Calculated properties

- GaB₂NAs₂ in P3m1: PET-OMAD-S (machine-learned potential) volume 13 Å³/atom
- Pb₄MgSe₂S₃ in Imm2: PET-MAD-S 1.6 (machine-learned potential) volume 26 Å³/atom
- Na₂CsH₃ in Immm: MACE-MPA-0 (machine-learned potential) volume 19 Å³/atom
- SnAu₄Ge₃As₄ in P1: PBEsol volume 22 Å³/atom
- Au₃CuBa₄ in P-6m2: r²SCAN+SOC volume 40 Å³/atom
- SrGeP2O8 in C2/m: SCAN+rVV10 volume 12 Å³/atom; vs observed: SrGeP2O8 (C2/c): volume = 12.17 Å³/atom (293 K, diffraction)
- HfSSe in P3m1, at 6 GPa: optB88-vdW volume 21 Å³/atom
- IrCuAl6 in P4/mmm: r²SCAN volume 14 Å³/atom
- AlPS4 in I-4, +1.5% biaxial strain in the (001) plane: LDA volume 21 Å³/atom; vs observed: unstrained AlPS4 (P222): volume = 23.99 Å³/atom (diffraction)
- NiRh₃La₂ in R-3m: HSE06 volume 18 Å³/atom
- Ca₂O₂BrCl₂ in C2/m: r²SCAN volume 22 Å³/atom
- TiTa2Mo6 in P-31m: EAM (force field) volume 16 Å³/atom
- NiTe₂ (nickel ditelluride) in Pnnm: OFR2 volume 22 Å³/atom; vs observed: NiTe2 (P-3m1): volume = 22.94 Å³/atom (diffraction)
- Cu₂PdHf₂ in I4/mmm: BEEF-vdW volume 17 Å³/atom
- V3B2 in P4/mbm: PET-OMat-S (machine-learned potential) volume 10 Å³/atom; vs observed: volume = 10.02 Å³/atom (diffraction)
- InMn₂AgTe₄ in I-42m: r²SCAN volume 33 Å³/atom
- Pt₂Se₃Te in P3m1, at 1 GPa: HSE06+D3(BJ) volume 20 Å³/atom
- LaYSi₂ in Pmc2₁: PBEsol volume 23 Å³/atom
- Ga₂In₃AsP₄ in R3m: r²SCAN volume 24 Å³/atom
- 4H-zinc sulphide in P6₃mc: optB88-vdW volume 20 Å³/atom; vs observed: volume = 19.81 Å³/atom (4-layer polytype, diffraction)
- LiVCoAl in F-43m: PET-OMat-S (machine-learned potential) volume 12 Å³/atom
- GaMoNbSc in P4mm, +1% biaxial strain in the (110) plane: HSE06 volume 18 Å³/atom
- AlGaNi₂ in Fm-3m: rSCAN volume 12 Å³/atom
- Cs2Cu2SSe in Amm2: PBEsol volume 34 Å³/atom